[HSE06] Zn5S2SeTe2 (C2/m): volume = 20.4 Å³/atom
[r2SCAN] Ba2P (I4/mmm): volume = 35.9 Å³/atom
[SevenNet-l3i5 (machine-learned potential)] Ba2TiMnSe6 (P-3m1), +2.25% biaxial strain in the (0001) plane (remark: not the ground state): volume = 26.7 Å³/atom
[r2SCAN] Fr2CaTe2 (Ibam): volume = 52.4 Å³/atom
[r2SCAN+D3(BJ)] Ca2Cu2BiAs (P-6m2): volume = 21.8 Å³/atom
[BLYP+D3] Cl (Cmce), at 4 GPa: volume = 23.1 Å³/atom; vs expt.: Cl (Cmce) at ambient pressure: volume = 27.89 Å³/atom (55 K, diffraction)
[r2SCAN] BiSc3In2N6 (P3m1): volume = 12.7 Å³/atom
[r2SCAN] GaBAs2 (R3m), +0.5% equibiaxial strain in (10-10): volume = 18.3 Å³/atom
[TM] In4NP2As (Pmm2): volume = 23.1 Å³/atom
[PET-OMat-S (machine-learned potential)] PtCd5 (P-62m): volume = 20.0 Å³/atom
[vdW-DF-cx] Sr2SeF2 (I4/mmm): volume = 20.2 Å³/atom
[MACE-MPA-0 (machine-learned potential)] ScIn2AlN4 (Cmmm), at 4.5 GPa: volume = 11.3 Å³/atom